Q: What does HSE give for InGa2PaCl8 [P2/m]?
A: The calculated minimum vertical gap between the valence and conduction bands is 2.16 eV, the calculated SOC-corrected band gap is 1.97 eV and the calculated minimum direct band gap with spin-orbit coupling is 1.99 eV.

Q: What does r2SCAN+rVV10 give for monoclinic Be2Br5Rb [C2]?
A: The calculated minimum vertical gap between the valence and conduction bands is 5.49 eV.

Task: estimate the HSE result for Bi2Ge3Te6 [R-3m].
Answer: calculated minimum vertical gap between the valence and conduction bands 0.94 eV, calculated SOC-corrected band gap 0.16 eV and calculated minimum direct band gap with spin-orbit coupling 0.16 eV
Experimentally, it has a band gap of 0.24 eV (0 K, intrinsic conductivity against temperature) and a band gap of 0.24 eV (0 K).

Task: estimate the HSE result for monoclinic AgS6Tl3U2 [C2/m].
Answer: calculated minimum vertical gap between the valence and conduction bands 2.15 eV

Task: estimate the HSE result for cubic EuI6LiRb2 [Fm-3m].
Answer: calculated minimum vertical gap between the valence and conduction bands 0.45 eV

Q: What does HSE give for tetragonal Br5Cs4In [I4]?
A: The calculated minimum vertical gap between the valence and conduction bands is 4.05 eV and the calculated SOC-corrected band gap is 3.97 eV.

Task: estimate the r²SCAN result for tetragonal Ag2AsO4Rb [I-42m].
Answer: calculated minimum vertical gap between the valence and conduction bands 1.60 eV

Q: What does HSE give for cubic Cl6CuFr2Y [Fm-3m]?
A: The calculated minimum vertical gap between the valence and conduction bands is 4.60 eV, the calculated SOC-corrected band gap is 4.41 eV and the calculated minimum direct band gap with spin-orbit coupling is 4.57 eV.